First-principles data

1. MoReTe4, freestanding sheet: PBEsol electron work function 4.5 eV
2. ZrPdSe4 [P2/m], uniaxial strain ∥ [001]: +2.4%: rev-vdW-DF2 longest Se bond length in the first coordination shell 2.699 angstrom, average Poisson strain -0.729 %
3. ScInAl2Se6 [R3]: MACE-MPA-0 (machine-learned potential) bulk modulus B_0 61 GPa
4. BaSrTi2O6 [R3m], -2% biaxial strain in the (0001) plane: rigid-ion Morse (force field) (remark: doubtful) strain energy 12.39 meV atom⁻¹, avg. in-plane stress (+ = tension) -8.266 GPa
5. Ti4Fe2CN [P-3m1]: PBE (remark: doubtful: it includes the strain energy of another functional's geometry) formation energy per atom -0.6 eV atom⁻¹
6. GaNbO4 [C2/m], (010) in-plane biaxial strain of +1.5%, no out-of-plane cell relaxation: PBEsol strain energy 6.277 meV atom⁻¹, avg. in-plane stress (+ = tension) 5.618 GPa
7. orthorhombic BaTiO3: PBEsol lowest optical phonon frequency at Γ (imaginary shown as negative) -77.14 cm⁻¹, average electronic part of the relative permittivity 6.033, polarization-averaged long-wavelength refractive index 2.456; vs measured: refractive index = 2.395 (orthorhombic, at 589 nm, least principal value); BaTiO3 (P4mm): electronic permittivity = 5.8 (square of refractive index)
8. ordered W0.75Mo0.25Se2 [Imm2], (001) biaxial strain, ε = +1%: GFN1-xTB (tight binding) hole conductivity effective mass (directional harmonic mean) 1.167 m_0
9. 4H-SiC: non-SCC DFTB (tight binding) relative energy vs. the R3m polymorph 2.34 meV atom⁻¹
10. CdSnS2 [P4/mmm]: PBEsol lowest optical phonon frequency at Γ (imaginary shown as negative) 51.29 cm⁻¹
11. Sc2InAlN4 [P2/m], +2.25% uniaxial strain along [001], other dimensions held: MACE-MPA-0 (machine-learned potential) strain energy 6.879 meV atom⁻¹, uniaxial stress (+ tensile, − compressive) 8.688 GPa
12. SrNb2C2 [P2/m], (001) in-plane biaxial strain of -3%, no out-of-plane cell relaxation: PET-OMat-S (machine-learned potential) strain energy 26.54 meV atom⁻¹, avg. in-plane stress (+ = tension) -8.614 GPa
13. ordered InTe0.5Se0.5 [P6_3mc]: r2SCAN+D3(BJ) bulk modulus B_0 24 GPa
14. PtCuAl2 [P4mm]: PBEsol volume 14 A^3/atom
15. La2Co3 [Cmce], (001) in-plane biaxial strain of +2%, no out-of-plane cell relaxation: PBE average DOS within approximately ±0.2 eV of the Fermi level 1.029 states/eV per atom, spin polarisation of the electronic states near the Fermi level -28.08 %, largest single-site spin moment (m_max) 0.956 μB, strain energy 6.952 meV atom⁻¹, avg. in-plane stress (+ = tension) 2.850 GPa; vs measured: unstrained La2Co3 (Cmce): ordered moment = 0.35 μB (powder, for Co, neutron diffraction)
16. H [I4/mmm], uniaxial strain ∥ [001]: -2.4%: GW (G₀W₀@LDA) calculated band gap 14.3 eV; vs measured: unstrained H2 (P63/mmc): band gap = 14.5 eV (vacuum-ultraviolet absorption)
17. Ba2LiInO4 [P4/mmm]: LDA (remark: doubtful: it includes the strain energy of another functional's geometry) formation energy per atom -2.5 eV atom⁻¹
18. ordered Hf0.5Ti0.5Se2 [P-4m2], under 2 GPa pressure: PBE (remark: doubtful) average DOS within approximately ±0.2 eV of the Fermi level 0.107 states/eV per atom
19. W2MoReSe8 [P3m1], (10-10) biaxial strain, ε = -1.5%: PBE+D3(BJ) unit-cell parameter c 25.00 angstrom, ρ_calc 9.293 g/cm^3, mean nearest-neighbour distance 2.520 angstrom, minimum distance from Re to its nearest neighbors 2.516 angstrom, longest Re bond length in the first coordination shell 2.530 angstrom, strain along the (10-10) plane normal 0.396 %
20. Ru2B3 [P6_3/mmc], (10-10) biaxial strain, ε = +2%: PET-MAD-S 1.6 (machine-learned potential) strain energy 14.37 meV atom⁻¹, avg. in-plane stress (+ = tension) 12.03 GPa
21. stannite Cu2HgGeS4 [I-42m], (001) biaxial strain, ε = +1.5%: PBEsol (remark: without LO-TO splitting) highest optical phonon frequency at Γ 360 cm⁻¹
22. cubic AlBiO3: PBEsol+D3 (remark: doubtful) hole conductivity effective mass (directional harmonic mean) 1.270 m_0
23. CoNiCu [I4mm], +1% uniaxial strain along [110]: PBEsol calculated band gap 0.0 eV
24. Ge2Bi2Te5 [Cm], uniaxial strain ∥ [010]: -2%: PBEsol lattice constant a 13.59 angstrom, lattice parameter b 5.976 angstrom, unit-cell parameter c 9.576 angstrom, ρ_calc 7.196 g/cm^3, mean nearest-neighbour distance 2.865 angstrom, minimum distance from Te to its nearest neighbors 2.743 angstrom; vs measured: unstrained Ge2Bi2Te5 (trigonal, P-3m1): density = 7.17 g/cm³ (293 K, calculated from lattice parameters)